Computed values

W2VN3 in Immm; revPBE (remark: not the ground state); total magnetic moment per atom 0.31 μB/atom
TaW in P2/m, +1% uniaxial strain along [100], other dimensions held; r2SCAN; DOS near E_F (about ±0.2 eV) 0.736 states/eV per atom; strain-induced change in total energy 1.748 meV/atom; uniaxial stress σ (positive in tension) 3.251 GPa
natrotantite (Na2Ta4O11); PBEsol; mean atomic volume 12.0 Å^3/atom; vs experimental value: volume 11.92 Å³/atom (293 K, diffraction)
Hf2CoPtSi4 in Pm, (001) in-plane biaxial strain of +1.5%; LDA; DOS near E_F (about ±0.2 eV) 0.420 states/eV per atom; strain-induced change in total energy 4.280 meV/atom; mean in-plane stress σ_∥ (positive = tensile) 2.982 GPa
PbGe7 in P3m1, +1% uniaxial strain along [0001]; PBE; mean lateral strain ε_lat -0.158 %
Fe2PtNi in Pmmm; PBEsol; DOS near E_F (about ±0.2 eV) 0.653 states/eV per atom; spin polarization P close to the Fermi level -47.66 %; maximum atom-resolved spin moment 2.783 μB
orthorhombic perovskite BTO; MACE-MPA-0+D3(BJ) (machine-learned potential); mean atomic volume 13.1 Å^3/atom; vs experimental value: volume 12.87 Å³/atom (diffraction)
Ni8As6BiSb in Fmm2, uniaxially strained by +1.5% along [001]; PBE; distance from Sb to its farthest first-shell neighbor 2.573 Å; mean lateral strain ε_lat -0.534 %